Simulation summary

SevenNet-l3i5 (machine-learned potential) gives KTaO2S (space group P4/mmm) (5 GPa) a mean atomic volume of 15.7 Å3/atom. PBE+U gives GdLaSiP9 (space group P21/m) a net magnetization of 0.61 μ_B/atom. PET-OMat-S (machine-learned potential) gives ordered Ba0.5Sr0.5TiO3 (space group Fm-3m) (+3% biaxial strain parallel to (001)) a strain energy of 20.79 meV atom⁻¹ and a ⟨σ∥⟩ (tension positive) of 8.234 GPa. GFN1-xTB (tight binding) predicts that ordered Si0.5Ge0.5 (space group R3m) (+0.5% biaxial strain parallel to (0001)) (remark: without LO-TO splitting) has a maximum zone-center phonon frequency (no LO-TO splitting) of 403 cm^-1. Experimentally, Si0.5Ge0.5 (diamond-type random alloy, Fd-3m) has a highest zone-centre phonon of 490 cm⁻¹ (film, 300 K, Raman scattering). MACE-MPA-0+D3(BJ) (machine-learned potential) gives Sr2ScNbO6 (space group Pmm2) a lowest zone-center optical phonon frequency (negative if imaginary) of -106.9 cm^-1. GGA-PBEsol predicts that ordered Pb3ZnS1.5Se2.5 (space group Pm) has a mean atomic volume of 26.5 Å3/atom. GGA-PBEsol predicts that Hf2SiN4 (space group I-42d) has a CBM effective mass of 0.50 m0. PET-OMat-S (machine-learned potential) predicts that MgSnN2 (space group P3m1) (on the lattice of MgGeN2) has a single-crystal elastic constant C44 of 33.68 GPa, a νH of 0.393, a longitudinal wave velocity of the polycrystalline aggregate of 7.032 km/s, an aggregate shear-wave velocity VS of 2.954 km/s and a θD from the mean sound velocity of 430.5 K. rev-vdW-DF2 gives LiAuTaBr6 (space group R3) a N(E) within ~0.2 eV of EF of 0.630 states/eV per atom. PET-OMat-S (machine-learned potential) predicts that FeSi-type RuSi (-1.5% uniaxial deformation along [111]) has a lowest zone-center optical phonon frequency (negative if imaginary) of 128.3 cm^-1. PBE+D3(BJ) gives GaSBr (space group Pmmn) an arithmetic mean of the Voigt and Reuss shear moduli of 20.47 GPa, a Hill Young's modulus EH of 49.19 GPa and a νH of 0.202. GGA-PBE gives PdNi3 (space group P4/mmm) (-3.6% uniaxial deformation along [110]) a net magnetization of 0.57 μ_B/atom. As measured, unstrained Ni0.75Pd0.25 (alloy, Fm-3m) has a saturation moment per atom of 0.59 μB. PET-OMAD-S (machine-learned potential) gives cubic perovskite SrNbO3 (space group Pm-3m) (+0.8% uniaxial deformation along [111]) a strain energy of 0.381 meV atom⁻¹ and a stress along the uniaxial loading direction (positive for tension) of 1.156 GPa. GGA-PBE predicts that B20 NiSi (biaxially strained by +1.6% in the (001) plane, cell otherwise fixed) has a N(E) within ~0.2 eV of EF of 0.356 states/eV per atom, a strain energy of 6.609 meV atom⁻¹ and a ⟨σ∥⟩ (tension positive) of 5.565 GPa. LDA gives ordered Cd0.5Zn0.5Sc2O4 (space group F-43m) (shear strain of +3% between the [110] and [001] directions) a calculated VBM–CBM gap of 2.84 eV. PBE+rVV10L predicts that ordered Cd0.5Hg0.5BeS2 (space group P3m1) (+1.5% uniaxial deformation along [0001]) has a strain energy of 1.738 meV atom⁻¹ and a stress along the uniaxial loading direction (positive for tension) of 1.960 GPa. LDA gives SiP2O7 (space group P6_3/m) (remark: without LO-TO splitting) a maximum zone-center phonon frequency (no LO-TO splitting) of 1289 cm^-1. Experiment gives SiP2O7 (cubic, Pa-3) a highest zone-centre phonon of 1234 cm⁻¹ (polycrystal, Ag mode, Raman spectroscopy). HSE06@PBE predicts that a 2D slab of MoSeTe (uniaxial ΔL/L0 = +1.5% along the in-plane direction orthogonal to a shortest lattice vector) (remark: doubtful) has an E_vac − E_CBM of 3.92 eV. PET-MAD-S 1.6 (machine-learned potential) gives Ge9C (space group R3m) a single-crystal elastic constant C44 of 41.80 GPa, a νH of 0.245, an estimated Vickers hardness (empirical correlation) of 6.860 GPa, a longitudinal wave velocity of the polycrystalline aggregate of 5.014 km/s, an aggregate shear-wave velocity VS of 2.914 km/s and a θD from the mean sound velocity of 350.8 K. GGA-PBE predicts that MgSnP2 (space group P3m1) (remark: doubtful) has a single-crystal elastic constant C44 of 17.74 GPa, a νH of 0.317, a longitudinal wave velocity of the polycrystalline aggregate of 4.940 km/s, an aggregate shear-wave velocity VS of 2.557 km/s and a θD from the mean sound velocity of 288.9 K. rev-vdW-DF2 predicts that MoN (space group P6_3/mmc) has a N(E) within ~0.2 eV of EF of 0.388 states/eV per atom. GGA-PBE predicts that Hf2TiN3 (space group P-3m1) has a formation enthalpy of -1.71 eV atom⁻¹. LDA predicts that hcp Zn (space group P63/mmc) has a N(E) within ~0.2 eV of EF of 0.196 states/eV per atom and a mean Fermi velocity ⟨vF⟩ of 14.56 10⁵ m/s. GGA-PBEsol gives HfTiO4 (space group I41md) (+1.5% biaxial strain in the (001) plane) an a of 6.782 angstrom, a cell parameter along the c axis of 6.111 angstrom, a volumetric mass density of 6.862 g cm⁻³, a mean distance to the closest neighbouring atom of 1.973 angstrom, a d_min(Ti–first shell) of 1.948 angstrom and a longest Ti–X distance (X = first-shell neighbor) of 2.066 angstrom. When unstrained HfTiO4 (Pbcn) is measured, the density is 7.21 g/cm³. GGA-PBE predicts that LiZnC12 (space group P6/mmm) has a formation enthalpy of -0.05 eV atom⁻¹. GGA-PBEsol gives CuAuO2 (space group R-3m) (4 GPa) (remark: doubtful: the run may have ended in a false, metastable or unconverged electronic or spin state) a N(E) within ~0.2 eV of EF of 0.850 states/eV per atom, a mean Fermi velocity ⟨vF⟩ of 2.844 10⁵ m/s and a maximum local spin moment of 0.000 Bohr magnetons. GGA-PBE gives Zr6AlSiC4 (space group P-6m2) a N(E) within ~0.4 eV of EF of 0.291 states/eV per atom. r²SCAN gives BeF2 (space group Fm-3m) an energy difference ΔE with respect to the P3121 phase of 886.3 meV atom⁻¹. GGA-PBE predicts that Cs2FBr (space group R-3m) has a calculated VBM–CBM gap of 4.31 eV. GGA-PBE predicts that KScBr4 (space group Cmmm) (remark: doubtful) has a CBM effective mass of 1.83 m0. PW91 predicts that Zn3S2Se (space group P3m1) has a CBM effective mass of 0.14 m0. GGA-PBE predicts that ZnSiN2 (space group R-3m) (-1% biaxial strain parallel to (0001)) has a calculated VBM–CBM gap of 2.28 eV.